Q: What does AM05 give for Ag (Fm-3m) (at 4.5 GPa)?
A: The cell volume per atom is 16 A^3/atom.
Experiment gives Ag (Fm-3m) at ambient pressure a volume of 16.87 Å³/atom (diffraction).

Q: What does DFT-LDA give for Ru2LaSi2 (I4/mmm, No. 139)?
A: The cell volume per atom is 17 A^3/atom.

Task: estimate the PET-MAD-S 1.6 (machine-learned potential) result for PbLiF3 (Pm-3m, No. 221).
Answer: cell volume per atom 12 A^3/atom

Task: estimate the r2SCAN meta-GGA result for rocksalt ZrN (Fm-3m, No. 225).
Answer: cell volume per atom 12 A^3/atom
Experimentally, ZrN (Fm-3m) has a volume of 11.99 Å³/atom (diffraction).

Task: estimate the DFT (PBEsol) result for AlBAs2 (R3m, No. 160) (pressurized to 10 GPa).
Answer: cell volume per atom 17 A^3/atom

Q: What does r2SCAN meta-GGA give for AuLuGe (P63mc, No. 186) ((0001) in-plane biaxial strain of +4.5%)?
A: The cell volume per atom is 21 A^3/atom.
In experiments on unstrained AuLuGe (P63mc), the volume is 19.68 Å³/atom (diffraction).

Q: What does DFT (PBEsol) give for Pd2Ta (Immm, No. 71)?
A: The cell volume per atom is 15 A^3/atom.
Experiment gives it a volume of 15.36 Å³/atom (diffraction).

Task: estimate the LAK result for CsCl-type AgLi (Pm-3m, No. 221).
Answer: cell volume per atom 17 A^3/atom
When AgLi (Pm-3m) is measured, the volume is 15.90 Å³/atom (diffraction).

Task: estimate the r2SCAN meta-GGA result for Heusler AlPd2Zr.
Answer: cell volume per atom 17 A^3/atom

Q: What does GFN1-xTB (tight binding) give for zincblende GaP (F-43m, No. 216) ((001) in-plane biaxial strain of +1.5%)?
A: The cell volume per atom is 23 A^3/atom.
When unstrained GaP (F-43m) is measured, the volume is 20.24 Å³/atom (diffraction).

Q: What does DFT-LDA give for AuCu3-type Pd3Y?
A: The cell volume per atom is 16 A^3/atom.
Measurements on it find a volume of 16.89 Å³/atom (diffraction).

Task: estimate the DFT (PBE) result for ordered Sn0.25Si0.75 (P3m1, No. 156) ((0001) in-plane biaxial strain of +2%).
Answer: cell volume per atom 25 A^3/atom